Formula; Symmetry; Case; Theory; Remark; Volume [Å³ per atom]; observed
copper diselenite (CuSe₂O₅); #15; -1.5% biaxial strain parallel to (010); r2SCAN+D3(BJ); not the ground state; 13; unstrained CuSe2O5 (C2/c): volume = 13.97 Å³/atom (292 K, diffraction)
ordered Ti₀.₅Zr₀.₅C; #166; -; PBEsol; -; 11; -
TaN; P-62m; -; PET-OMat-S (machine-learned potential); -; 12; volume = 11.34 Å³/atom (diffraction)
Al1 Ga5 Sb6; #156; -; PBEsol; -; 29; -
Ge1 Pt1 Ta1; #129; under 2 GPa; r2SCAN; -; 17; -
Ir2 P3 Ru1 Sc3; #38; -; LDA; -; 14; -
copper (Cu); -; -; optB88-vdW; -; 12; volume = 11.79 Å³/atom (293 K, diffraction)
zinc-blende ZnO; -; -4.5% biaxial strain parallel to (110); WC; -; 11; unstrained ZnO (P63mc): volume = 11.80 Å³/atom (diffraction)